Simulation summary

r2SCAN meta-GGA gives IrSi2 (P-3m1, No. 164) a crystallographic density Dx of 8.39 g/cm3, a formation energy with respect to competing phases of 190 meV atom⁻¹, an E_coh of 5.89 eV atom⁻¹ and a N(EF) of 0.41 per eV per atom.
HSE06 hybrid DFT gives PaGdO4 (P4/mmm, No. 123) a calculated bandgap energy of 3.88 eV.
r2SCAN meta-GGA predicts that TcWTa14Ba8O48 (P312, No. 149) has a crystallographic density Dx of 6.91 g/cm3, a formation energy with respect to competing phases of 30 meV atom⁻¹ and an E_coh of 7.02 eV atom⁻¹.
HSE06 hybrid DFT gives MnNiF8 (Pmmn, No. 59) a calculated Eg^dir of 3.10 eV.
an optimally tuned hybrid gives Tb2Ge2O7 (P41212) (remark: 4f levels left out) a calculated bandgap energy of 6.87 eV.
an estimate of Ce³⁺'s light (r²SCAN+U ΔSCF and a learned potential's force constants, scaled to measurement) gives ScSr2O3F (P4/nmm, No. 129) an estimated photon energy of 5d → 4f emission from trivalent cerium of 2.83 eV.
r²SCAN+rVV10 gives the (10-11) surface plane of Zn3LaP3 (P63/mmc, No. 194) (remark: may be polar) a surface energy γ of 0.98 J/m2.
RPBE gives the (0001) surface plane of Ni4As3P2 (P-6m2, No. 187) a hydrogen adsorption energy calculated with the RPBE functional of -0.38 eV.
r2SCAN meta-GGA predicts that AlGa26NbTi8SrO5 (I4mm, No. 107) has a crystallographic density Dx of 6.68 g/cm3, a formation energy with respect to competing phases of 91 meV atom⁻¹, an E_coh of 4.14 eV atom⁻¹ and a N(EF) of 0.27 per eV per atom.
HSE06+D3 gives AgIn3As2S2 (P-4m2) a magnetic moment of 0.00 μB per atom.
a learned potential, on a structure that the potential relaxed and DFT didn't predicts that Er3Zn6Si2 (R-3m) has a mean atomic volume of the structure optimised with a machine-learned potential and not with DFT of 18.24 Å3/atom, an E_f (MLIP energy and geometry, not DFT-relaxed) of -0.438 eV atom⁻¹ and a MLIP energy above competing phases (MLIP-relaxed structure, no DFT relaxation) of 43 meV atom⁻¹.
r2SCAN meta-GGA gives Sc6Hf15C19 (P-3) a cell volume per atom of 13.3 Å3/atom.
r²SCAN+rVV10 predicts that PaOI3 (C2/m, No. 12) has a compression modulus of 19 GPa.
r2SCAN meta-GGA predicts that the (20-21) surface plane of Al6Be2Os3Y (P6/mmm, No. 191) has a surface energy γ of 1.59 J/m2.
r²SCAN+rVV10, averaged at 300 K gives sodalite-type Al6Ca4O13 (remark: or more) a ⟨mh*⟩ of 50.00 m₀.
r2SCAN meta-GGA predicts that a neutral oxygen vacancy (VO) in Ir3Pb5O14 (R-3m, No. 166) (O-rich limit) has a formation energy E_f of -0.07 eV.
HSE06 hybrid DFT predicts that Cs2CaZrO4 (P2/c) has a calculated bandgap energy of 4.00 eV.
r2SCAN meta-GGA gives Re2Ca2O7 (Cmc21, No. 36) a compression modulus of 138 GPa.
r2SCAN meta-GGA gives SrLa2O4 (I-42d) a formation energy with respect to competing phases of 66 meV atom⁻¹.
r2SCAN meta-GGA predicts that BaSrPb2O6 (Pmn21) has a calculated bandgap energy of 0.74 eV.
r2SCAN meta-GGA predicts that Sn7Co4Ge (Amm2, No. 38) has a shear modulus μ of 63 GPa and an elastic modulus (E) of 158 GPa.
r2SCAN meta-GGA gives the (103) surface plane of Os3Nd2CaSi9 (I4mm, No. 107) a surface energy γ of 1.45 J/m2.
HSE06 hybrid DFT gives Cu2ZnSiSe2S2 (C2) a heat of formation of -0.62 eV atom⁻¹.
r²SCAN+rVV10 predicts that K6FeSb5S12 (C2) has a max. atomic moment of 3.61 Bohr magnetons, a magnetisation μ0M of 0.00 T and a ferromagnetic stabilization energy relative to the lowest competing magnetic order of -1 meV per magnetic atom.
r²SCAN+rVV10 gives AlInRbCsSe4 (P4/nbm, No. 125) a heat of formation of -1.22 eV atom⁻¹.
r2SCAN meta-GGA predicts that Ru7TiO16 (Immm, No. 71) has a heat of formation of -1.44 eV atom⁻¹.
G0W0 with spin-orbit coupling gives Y3O3(OH)Se (R-3m) a calculated bandgap energy of 3.85 eV.
r²SCAN, with faces that a learned potential relaxed and DFT didn't predicts that Pd5LaSi (P4/mmm, No. 123) has a nanoparticle formation energy ΔEf at a size of 5 nm, using slab models relaxed only with a machine-learned interatomic potential of -0.525 eV atom⁻¹.
r²SCAN+rVV10 gives the (110) surface plane of AuCs2F (Pnma, No. 62) a surface energy γ of 0.26 J/m2.
DFT (PBEsol) predicts that Si2ON2 (Cmc21, No. 36) has a crystallographic density Dx of 2.78 g/cm3 and a formation energy with respect to competing phases of -22 meV atom⁻¹. Experiment gives it a density of 2.84 g/cm³ (sinoite).
r2SCAN meta-GGA predicts that Rh2Er5B8 (Immm, No. 71) (remark: 4f moments left out) has a magnetic moment of 0.00 μB per atom.
r2SCAN meta-GGA predicts that Zn10Mg7As2Te14 (Fmm2, No. 42) has a heat of formation of -0.69 eV atom⁻¹.